First-principles data

r2SCAN gives tetragonal Ga2Sn2Bi in P4/mbm a volume of 25.1 Å3/atom.
r2SCAN gives monoclinic MnPd5 in C2/m (remark: not the ground state) a volume of 14.9 Å3/atom.
HSE06 gives orthorhombic SrSnF6 in Immm a volume of 21.1 Å3/atom.
PET-MAD-S 1.6+D3(BJ) (machine-learned potential) predicts that monoclinic Cd2SiF8 in C2/m has a volume of 12.4 Å3/atom.
HSE06 gives tetragonal Ga2GeS in I-42d a volume of 22.3 Å3/atom.
r2SCAN gives wolframite-type gallium tantalate in P2/c a volume of 10.6 Å3/atom.
PBEsol gives Pd3TeS2 in R32 a volume of 17.6 Å3/atom.
In the lab, CdI2 (P3m1) shows a volume of 35.45 Å³/atom (diffraction). PET-OMAD-S+D3(BJ) (machine-learned potential) predicts that monoclinic cadmium iodide in C2/m has a volume of 32.3 Å3/atom.
r2SCAN+rVV10 predicts that orthorhombic YNi2Zn in Pmma has a volume of 15.7 Å3/atom.
r2SCAN predicts that tetragonal ordered MnFe2Mg0.5Zn0.5N in I4/mmm has a volume of 11.7 Å3/atom.
PET-OMat-S (machine-learned potential) predicts that TiTa8 in I4/mmm has a volume of 18.1 Å3/atom.
HSE06 predicts that monoclinic K2HOBr in P21/m has a volume of 23.6 Å3/atom.
PBEsol gives tetragonal MoMn2Al in P4/mmm a volume of 12.5 Å3/atom.
SevenNet-0 (machine-learned potential) gives hexagonal CaYS2 in P63/mmc a volume of 22.7 Å3/atom.
PBEsol predicts that monoclinic TaNb2Al9 in C2/m has a volume of 15.6 Å3/atom.
Experimentally, MnPt3 (Pm-3m) has a volume of 14.83 Å³/atom (diffraction). PET-OMat-S (machine-learned potential) gives hexagonal MnPt3 in P63/mmc a volume of 15.2 Å3/atom.
PBEsol predicts that rhombohedral ordered Ta0.5Nb0.5 in R-3m has a volume of 18.1 Å3/atom.
r2SCAN+D3(BJ) gives monoclinic In3Ga3Se4Te2 in Cm a volume of 29.3 Å3/atom.
PBEsol gives orthorhombic NbCo in Pnma a volume of 13.9 Å3/atom.
MACE-MPA-0 (machine-learned potential) gives trigonal CrMoCN in P3m1 a volume of 9.2 Å3/atom.
EAM (force field) predicts that Pt3Pb7 in Im-3m has a volume of 28.5 Å3/atom.
PBEsol predicts that orthorhombic Pd4Au3 in Immm has a volume of 15.6 Å3/atom.
HSE06 predicts that In4PAs3 in Pmn21 has a volume of 27.8 Å3/atom.
PBEsol predicts that tetragonal V6ZnHgN in I4/mmm has a volume of 12.7 Å3/atom.